First-principles data

formula, space group, system, functional, remark, result, observed
GaInCu₂Se₃S, P1, -, hybrid DFT (HSE06), -, lowest optical phonon at the zone centre (negative if imaginary) 62.47 cm⁻¹, -
germanium (Ge), R-3m, -, hybrid DFT (HSE06), doubtful, density of states within about 0.4 eV of the Fermi level 0.306 states/eV per atom; highest zone-centre vibration of the computed cell 196.4 cm⁻¹, -
scandium gallium aluminum arsenide (Sc₂Ga₂AlAs₅), I-4m2, -, DFT (PBEsol), -, volume 25 Å³/atom, -
tetragonal PbTiO3, P4mm, -3.6% uniaxial strain along [100], hybrid DFT (HSE06), -, theoretical band gap 3.1 eV, -
lithium strontium phosphide (LiSrP), P-6m2, -, MS2, -, volume 22 Å³/atom, -
intermetallic Au₃Ag₃Al₂, P-62m, -, PET-OMAD-S (machine-learned potential), -, shear modulus (Hill average) 35.24 GPa; Young's modulus (Hill average) 96.49 GPa; elastic constant C11 164.4 GPa; elastic constant C12 98.16 GPa; elastic constant C13 105.3 GPa; elastic constant C33 159.9 GPa, -
intermetallic V₂MoCr, F-43m, +1.5% (001) biaxial strain, hybrid DFT (HSE06), without LO-TO splitting, highest zone-center phonon frequency 320 cm-1, -
cobalt chromium sulfide (Co₂CrS₄), P-42m, -, r²SCAN+rVV10, doubtful, theoretical band gap 0.0 eV, -
SnY₆GeC₂, Fm-3m, -, DFT (r2SCAN), -, density 5.449 g/cm³; mean distance to the nearest neighbour 2.626 Å; lattice constant a 9.701 Å; mean distance from Sn to its 12 nearest neighbours 3.430 Å; mean distance from Ge to its 12 nearest neighbours 3.430 Å, -
strontium hafnium oxide (Sr₂Hf₃O₈), C2/m, at a pressure of 3 GPa, DFT-LDA, -, theoretical smallest direct gap 4.465 eV, -
Mg2PdAg, P4/mmm, -, DFT (r2SCAN), -, formation energy -0.5 eV/atom, -
intermetallic V₃Mo₃Au₂, R32, -, DFT (r2SCAN), -, net magnetic moment 0.3 μB/atom, -
Ga₂In₃P₂Sb₃, R3m, in the In₃Al₂P₂Sb₃ lattice, HISS, -, theoretical band gap 0.0 eV, -
beryllium cadmium oxide (BeCdO₂), I-42d, -, DFT-LDA, -, theoretical band gap 1.4 eV, -
In₂Tl₃Cl₂Br₃, Cm, +2.4% (001) biaxial strain, DFT (r2SCAN), -, "energy relative to the unstrained cell 2.329 meV/atom; mean in-plane stress, positive in tension 0.449 GPa", -
TiCrSi₂C₄, P3m1, -, BLYP, -, formation energy -0.1 eV/atom, -
intermetallic Ti₄Al₃, P6/mmm, -, MS0, -, volume 16 Å³/atom, -
CuGeP2, I-42d, +1% biaxial strain in the (001) plane, TASK, -, density of states within about 0.2 eV of the Fermi level 0.482 states/eV per atom, -
tantalum vanadium germanide (Ta₂V₃Ge), R-3m, -, mBEEF, -, formation energy -0.3 eV/atom, -
IrCoHf₂Zr₂Si₄, C222, -, MACE-MPA-0 (machine-learned potential), -, volume 17 Å³/atom, -
Ca4Bi2O, I4/mmm, -, MACE-MPA-0 (machine-learned potential), -, formation energy -1.6 eV/atom, -
Ag₂Au₂ZrScMg₂, P-4m2, -, DFT (r2SCAN), -, lattice constant a 4.754 Å; lattice constant c 6.608 Å; density 8.834 g/cm³; mean distance to the nearest neighbour 2.882 Å, -
CdPbGeO4, Pmc21, -, hybrid DFT (HSE06), doubtful, theoretical smallest direct gap 0.333 eV, -
Mn6AlGa2Si3, Immm, -, DFT (PBEsol), -, volume 12 Å³/atom, -
In3Al4P7, R3m, -, PET-OMat-S (machine-learned potential), -, elastic constant C44 33.77 GPa; Poisson's ratio (Hill average) 0.274; Vickers hardness (empirical estimate) 5.730 GPa; longitudinal speed of sound in a polycrystal 5.955 km/s; transverse speed of sound in a polycrystal 3.324 km/s; elastic Debye temperature 386.8 K, -
intermetallic La₂CaNi₂, Cmmm, -, r²SCAN+rVV10, -, volume 26 Å³/atom, -
tin zirconium lead oxide (SnZrPb₂O₇), C2, -, B3LYP, -, theoretical band gap 1.5 eV, -
Ta3MoW4, P4/mmm, -, LAK, -, density of states within about 0.2 eV of the Fermi level 0.540 states/eV per atom, -
nickel ditelluride (NiTe₂), Pnnm, -, hybrid DFT (HSE06), -, volume 22 Å³/atom, NiTe2 (P-3m1): volume 22.94 Å³/atom (diffraction)
YSc2In2N5, R-3m, -2.25% biaxial strain in the (0001) plane, DFT (r2SCAN), -, strain normal to the (0001) plane 1.198 %, -
intermetallic NbInPb, Cmcm, -, BEEF-vdW, -, density of states within about 0.2 eV of the Fermi level 0.445 states/eV per atom, -
intermetallic Ta₃Al₅, Pmmm, -, TM, -, density of states within about 0.2 eV of the Fermi level 0.484 states/eV per atom, -